First-principles data

According to DFT-PBEsol, BaTaO3 (space group Pm-3m, No. 221) has a lowest zone-center optical phonon frequency (negative if imaginary) of 122.7 cm^-1.

According to BLYP, PdAg4Cd2Zn (space group R-3m, No. 166) has an E_f of -0.07 eV atom⁻¹.

At the SevenNet-0 (machine-learned potential) level, FeCoPdAu (space group Pmmm) shows a G_Hill of 43.83 GPa, a Young's modulus (Voigt–Reuss–Hill average) of 120.5 GPa, a Poisson's ratio from the Hill-averaged bulk and shear moduli of 0.374, a vL (polycrystal) of 4.231 km s⁻¹, a S-wave velocity of the polycrystalline material of 1.896 km s⁻¹ and an elastic Debye temperature θD of 262.7 K.

At the DFT-PBE level, Fe2N (space group P-31m, No. 162) shows a V/N of 9.4 Å3/atom. As measured, Fe2N (P-31m) has a volume of 9.75 Å³/atom (diffraction).

According to DFT-PBEsol, InAlPAs (space group Pmm2) has a calculated band-gap energy of 1.03 eV.

At the DFT-PBEsol level, Li2NbVF6 (space group R3) (remark: doubtful) shows a lattice constant a of 4.992 angstrom, a cell length c of 14.21 angstrom, a density of 4.412 g cm⁻³, an average nearest-neighbor distance ⟨dNN⟩ of 1.986 angstrom, a distance from lithium to the closest atom in its first coordination shell of 1.940 angstrom and a maximum first-shell bond length around lithium of 2.096 angstrom.

At the PBE0@PBE level, AlBN2 (space group P3m1, No. 156) (-1.2% uniaxial strain parallel to [0001]) shows a calculated minimum direct band gap of 7.299 eV.

According to CHGNet 0.3.0 (machine-learned potential), Co2Al13Cd (space group Amm2, No. 38) (ε_biax = +1% in the (001) plane, all other strains zero) (remark: doubtful: it relaxed to a cell whose proportions differ from the given one's by over 8%) has an energy difference ΔE with respect to the unstrained lattice of 1.641 meV atom⁻¹ and an average in-plane stress (σxx + σyy)/2 (tensile > 0) of 1.466 GPa.